Q: What does rVV10 give for CdI2-type titanium ditelluride?
A: The average volume per atom is 28.0 A^3/atom.
When it is measured, the volume is 26.76 Å³/atom (diffraction).

Q: What does HSEsol+SOC give for C<sub>6</sub>H<sub>5</sub>I<sub>2</sub>N (space group P2<sub>1</sub>2<sub>1</sub>2<sub>1</sub>, #19) ((010)-plane biaxial strain: -1%)?
A: The calculated band gap is 3.72 eV.